PBEsol gives ZnSnAs<sub>2</sub> (zinc tin arsenide) [P-4m2] a calculated band gap of 0.00 eV. As measured, ZnSnAs2 (I-42d) has a band gap of 0.7 eV (polycrystal, thermal gap from Arrhenius slope of high-temperature conductivity). PET-OMat-S (machine-learned potential) gives ScZrRuIr [F-43m] (remark: without LO-TO splitting) a highest zone-center phonon of 253 cm⁻¹. HSEsol+SOC predicts that TiNbVW [F-43m] (remark: without LO-TO splitting) has a highest zone-center phonon of 238 cm⁻¹. SevenNet-l3i5 (machine-learned potential) gives RbAuSe<sub>2</sub> [P4/mbm] a formation energy of -0.60 eV per atom. PBEsol gives NiSi2 [Fm-3m] (+0.75% biaxial strain in the (110) plane) a volume of 13.1 Å³ per atom. Measurements on unstrained NiSi2 (Fm-3m) find a volume of 13.17 Å³/atom (diffraction). r²SCAN+D3(BJ)-ATM gives K2YBiSe4 [P2/m] an electron effective mass of 0.36 electron masses. rVV10 predicts that 3R-molybdenum diselenide (ε = +1.5% along [1-100], all other strain components zero) (remark: without LO-TO splitting) has a highest zone-center phonon of 325 cm⁻¹. When MoSe2 (bilayer, P63/mmc) is measured, the highest zone-centre phonon is 354 cm⁻¹ (few layers, 2 layers, 4 K, near-resonant Raman). LAK predicts that BaInGeH [P3m1] has a formation energy of -0.53 eV per atom. PBEsol predicts that Sr<sub>2</sub>Zn<sub>2</sub>GeSn [P-6m2] has a formation energy of -0.53 eV per atom. PBEsol gives cubic zirconia an energy relative to the P21/c structure of 47.94 meV/atom. evGW0@r²SCAN predicts that ScAuGe [F-43m] has a calculated smallest direct gap of 1.010 eV. PET-OMat-S (machine-learned potential) predicts that cubic manganese hexafluorozirconate [Fm-3m] (+0.5% (001) biaxial strain) (remark: without LO-TO splitting) has a highest zone-center phonon of 613 cm⁻¹. PBEsol gives AgCd2InS4 [I-42m] (-4.5% biaxial strain in the (001) plane, other dimensions held) (remark: doubtful) a mean electronic relative permittivity of 7.313 and a long-wavelength refractive index (mean over directions) of 2.704. PBEsol predicts that Ca3Mn2O5 [Immm] has a magnetic moment of 0.64 μB per atom. HSE06 gives YZn<sub>4</sub>Ag [F-43m] (fixed YPd<sub>4</sub>Ag cell) a density of states within about 0.2 eV of the Fermi level of 0.455 states/eV per atom. M05-2X predicts that Se5S3 [P1] (at 2 GPa) has a calculated smallest direct gap of 4.933 eV. MACE-MPA-0 (machine-learned potential) gives NiAs-type titanium monosulfide (-2.4% (10-10) biaxial strain) (remark: without LO-TO splitting) a highest zone-center phonon of 364 cm⁻¹. LDA gives K₂LaRuO₆ [Fm3̄m] a volume of 14.7 Å³ per atom. PET-MAD-S 1.6 (machine-learned potential) predicts that InAl3Sb2P2 [P3m1] (+1% uniaxial strain along [1-100]) (remark: without LO-TO splitting) has a highest zone-center phonon of 426 cm⁻¹. SevenNet-l3i5 (machine-learned potential) gives ZrNbAl<sub>6</sub> [C2/m] (remark: without LO-TO splitting) a highest zone-center phonon of 325 cm⁻¹. HSE06 gives CaS3 [P-421m] a hole mass (harmonic mean over directions) of 1.301 m_e. MACE-MPA-0 (machine-learned potential) gives Ag<sub>4</sub>Pd<sub>4</sub>Ge [I4/mmm] (remark: without LO-TO splitting) a highest zone-center phonon of 168 cm⁻¹. WC gives V2CGe [P63/mmc] (at 3 GPa) a density of states within about 0.2 eV of the Fermi level of 0.663 states/eV per atom. PBEsol predicts that PdAuNiSn2 [P3m1] (+0.5% biaxial strain in the (10-10) plane) has a density of states within about 0.2 eV of the Fermi level of 0.407 states/eV per atom, an energy relative to the unstrained cell of 0.277 meV/atom and a mean in-plane stress, positive in tension of 0.600 GPa. r²SCAN predicts that Sr<sub>6</sub>AlFeO<sub>2</sub> [Fm-3m] (ε_[111] = -0.5%, uniaxial) (remark: doubtful: the cell isn't fully relaxed) has a density of states within about 0.2 eV of the Fermi level of 0.500 states/eV per atom, a spin polarisation near the Fermi level of -57.56 %, a largest spin moment on one atom of 2.756 μB, an energy relative to the unstrained cell of -31.49 meV/atom and a uniaxial stress, positive in tension of -0.418 GPa. PBEsol predicts that TiNb<sub>2</sub>Al<sub>9</sub> [Fmmm] (at 5 gigapascals) (remark: without LO-TO splitting) has a highest zone-center phonon of 402 cm⁻¹. PBEsol predicts that Cs<sub>2</sub>Mg<sub>2</sub>Si<sub>2</sub>O<sub>7</sub> [P-31m] has a volume of 12.8 Å³ per atom. r²SCAN+rVV10+SOC predicts that SnBrI [C2/m] (fixed PbBrI cell) has a calculated smallest direct gap of 2.075 eV. HSEsol gives CaRu2GeAs [I4mm] a density of states within about 0.4 eV of the Fermi level of 0.334 states/eV per atom. SevenNet-0 (machine-learned potential) predicts that Mg2CdZnTe4 [P-42m] has a bulk modulus of 36 GPa. AM05+SOC gives CaHfSb [P4/nmm] a volume of 25.5 Å³ per atom. PBEsol+DMFT predicts that VIrAl<sub>2</sub> [P4/mmm] has a largest lasting moment of a d shell in the paramagnet of 0.713 μB, a largest instantaneous moment of a d shell of 1.971 μB and a mass enhancement of the quasiparticles of 1.533.